Calculated properties

[GGA-PBEsol] Fe4Co5Ni (Cmmm): net spin moment = 1.96 Bohr magnetons per atom
[GGA-PBE] NdAuAl₄Ge₂ (No. 166), +2% (10-10) biaxial strain, out-of-plane dimension fixed: net spin moment = 0.44 Bohr magnetons per atom; vs expt.: unstrained NdAuAl4Ge2 (R-3m): saturation moment per atom 0.1762 μB (single crystal, in a saturating field, along c, 1.8 K, magnetisation at 7 T)
[LDA (VWN)] Fe₃Ni₂ (No. 69), +1% (001) biaxial strain, out-of-plane dimension fixed: net spin moment = 1.61 Bohr magnetons per atom; vs expt.: unstrained Fe0.6Ni0.4 (alloy, Fm-3m): saturation moment per atom 1.78 μB (magnetisation)
[GGA-PBEsol] Sr₂ZrRuO₆ (No. 38), at p = 2 GPa: net spin moment = 0.08 Bohr magnetons per atom
[WC] Fe₂PtPd₉ (No. 123): net spin moment = 0.76 Bohr magnetons per atom
[LDA] spinel CuCr₄FeS₈: net spin moment = 0.51 Bohr magnetons per atom; vs expt.: Fe0.5Cu0.5Cr2S4 (alloy, F-43m): saturation moment per atom 0.4571 μB (4 K, SQUID magnetometry)
[HSE] orthorhombic FeSe (Cmme), -0.75% biaxial strain in the (001) plane: net spin moment = 0.00 Bohr magnetons per atom
[revTPSS] MnFe2Co (P-6m2) (remark: doubtful): net spin moment = 0.69 Bohr magnetons per atom